Q: What does r²SCAN give for HgTe [P3221] (remark: doubtful)?
A: The calculated band gap is 0.9 eV.
Experiment gives HgTe (F-43m) a band gap of 0.0 eV (300 K).

Q: What does WC give for Rb2Sr2Cl3I3 [Pmmm]?
A: The calculated band gap is 3.6 eV.

Task: estimate the GGA-PBEsol result for Pt₅Al₃ [Pbam, No. 55] ((001) plane strained biaxially by -1.2%).
Answer: lattice parameter along the a axis 5.345 Å, b 10.63 Å, c-axis length 4.009 Å, crystallographic density Dx 15.40 g/cm^3, mean nearest-neighbour distance 2.559 Å and smallest first-neighbour distance of platinum 2.506 Å
When Pt5Al3 (Ge3Rh5 type, Pbam) is measured, a = 5.417, b = 10.704, c = 3.956 Å (powder XRD with LaB6 standard, on the paper's own axes). When unstrained Pt5Al3 (Pbam) is measured, the density is 15.342 g/cm³ (X-ray).

Task: estimate the GGA-PBE result for Co₂WMoO₈ [P2, No. 3] (-1.2% [100] uniaxial strain).
Answer: mean atomic volume 11 Å³/atom